Simulation summary

CsCl-type CuPd
functional: rVV10
mean Fermi speed: 3.729 10⁵ m/s

Na3Sb (space group Pmm2), on the lattice of Ag3Sb
functional: DFT (LDA)
mean Fermi speed: 7.899 10⁵ m/s

L11 NiCu (space group R-3m)
functional: DFT-PBE
mean Fermi speed: 3.516 10⁵ m/s
highest spin moment of any atom: 0.058 μB

PbPtSeTe (space group #123)
functional: DFT (LDA)
remark: doubtful
mean Fermi speed: 9.182 10⁵ m/s

PtAg3 (space group #221), ε_biax = +1.5% in the (001) plane
functional: DFT-PBEsol
mean Fermi speed: 8.364 10⁵ m/s
E_strained − E_unstrained: 1.542 meV per atom
direction-averaged in-plane stress σip (positive for tension): 1.263 GPa

CuKF2 (space group #123)
functional: optB88-vdW
mean Fermi speed: 1.587 10⁵ m/s
Voigt–Reuss–Hill shear modulus: 14.34 GPa
VRH Young's modulus: 39.43 GPa
C11: 65.79 GPa
C12: 57.82 GPa
C13: 31.33 GPa

PbInLi2 (space group #225)
functional: DFT-r2SCAN
remark: doubtful
mean Fermi speed: 12.40 10⁵ m/s

Cu3Au-type PtCu3
functional: DFT-r2SCAN
remark: doubtful
mean Fermi speed: 6.544 10⁵ m/s

Ag
functional: rSCAN
mean Fermi speed: 14.67 10⁵ m/s

ordered Zr0.5Ti0.5Si (space group #10), keeping the ZrTiGe2 lattice
functional: DFT-PBEsol
remark: doubtful
mean Fermi speed: 3.058 10⁵ m/s

rock-salt LaSb, at 1 GPa
functional: AM05
mean Fermi speed: 5.109 10⁵ m/s

hcp Zn
functional: rSCAN
remark: doubtful
mean Fermi speed: 15.30 10⁵ m/s

ZrN (space group #194), ε_biax = -1.5% in the (11-20) plane
functional: DFT-r2SCAN
remark: doubtful
mean Fermi speed: 4.764 10⁵ m/s

B2 PdMn
functional: optB88-vdW
remark: not the ground state; doubtful
mean Fermi speed: 5.102 10⁵ m/s

Al2NbTi (space group #123)
functional: PW91
remark: doubtful
mean Fermi speed: 3.709 10⁵ m/s

HfN (space group #194), ε_biax = +0.5% in the (0001) plane
functional: DFT-r2SCAN
remark: doubtful
mean Fermi speed: 5.016 10⁵ m/s

CdSnS2 (space group #99), keeping the SnZnS2 lattice
functional: DFT (LDA)
mean Fermi speed: 3.621 10⁵ m/s

hcp Co (space group P63/mmc)
functional: TPSS
remark: doubtful
mean Fermi speed: 3.402 10⁵ m/s

AgGaO2 (space group P3m1)
functional: DFT-PBE
mean Fermi speed: 1.279 10⁵ m/s

hcp Au (space group P63/mmc)
functional: PBEsol+SOC
mean Fermi speed: 11.20 10⁵ m/s

CoPtO2 (space group #166)
functional: DFT-PBEsol
remark: doubtful
mean Fermi speed: 6.513 10⁵ m/s

AlCuCo2 (space group #47), keeping the Ta2CuAl lattice
functional: revPBE
remark: doubtful
mean Fermi speed: 2.438 10⁵ m/s

NiPdCoMn (space group #47), ε_biax = -1% in the (001) plane
functional: DFT (LDA)
remark: doubtful
mean Fermi speed: 2.194 10⁵ m/s

delta-TaN (space group Fm-3m)
functional: DFT (LDA)
mean Fermi speed: 10.58 10⁵ m/s

bcc Tl
functional: vdW-DF-cx
mean Fermi speed: 13.28 10⁵ m/s
Voigt–Reuss–Hill shear modulus: 7.15 GPa
VRH Young's modulus: 20.11 GPa
C11: 39.78 GPa
C12: 34.09 GPa
C44: 13.00 GPa
measured: C11 43 GPa (at 523 K, by inelastic neutron scattering), C12 39 GPa (at 523 K, by inelastic neutron scattering), C44 12 GPa (at 523 K, by inelastic neutron scattering); Tl (P63/mmc): shear modulus 2.71 GPa, Young's modulus 8.27 GPa

ordered Al0.5In0.5 (space group #187)
functional: DFT-PBEsol
remark: doubtful
mean Fermi speed: 15.73 10⁵ m/s

BiSn (space group #225)
functional: SCAN
remark: doubtful
mean Fermi speed: 13.76 10⁵ m/s

NiAl2 (space group P-3m1)
functional: MS2
remark: doubtful
mean Fermi speed: 5.844 10⁵ m/s

CoCuAl (space group I4mm), on the lattice of CoAgAl
functional: DFT-PBEsol
mean Fermi speed: 3.251 10⁵ m/s
directionally averaged bare plasma frequency: 4.059 eV
ħω_p,ab: 4.025 eV
ωp ∥ c: 4.126 eV
direction-averaged resistivity scaling figure of merit (ρ0λ): 12.42 10⁻¹⁶ Ω m²
(ρλ)_ab: 12.03 10⁻¹⁶ Ω m²

Nb2W (space group #164), ε_biax = -0.5% in the (0001) plane
functional: DFT-PBEsol
remark: doubtful
mean Fermi speed: 5.051 10⁵ m/s

hexagonal close-packed Al
functional: DFT-PBE
remark: doubtful
mean Fermi speed: 14.94 10⁵ m/s

AgNi (space group #166)
functional: DFT-PBEsol
mean Fermi speed: 3.141 10⁵ m/s
Voigt–Reuss–Hill shear modulus: 60.53 GPa
VRH Young's modulus: 161.4 GPa
C11: 266.9 GPa
C12: 123.2 GPa
C13: 101.7 GPa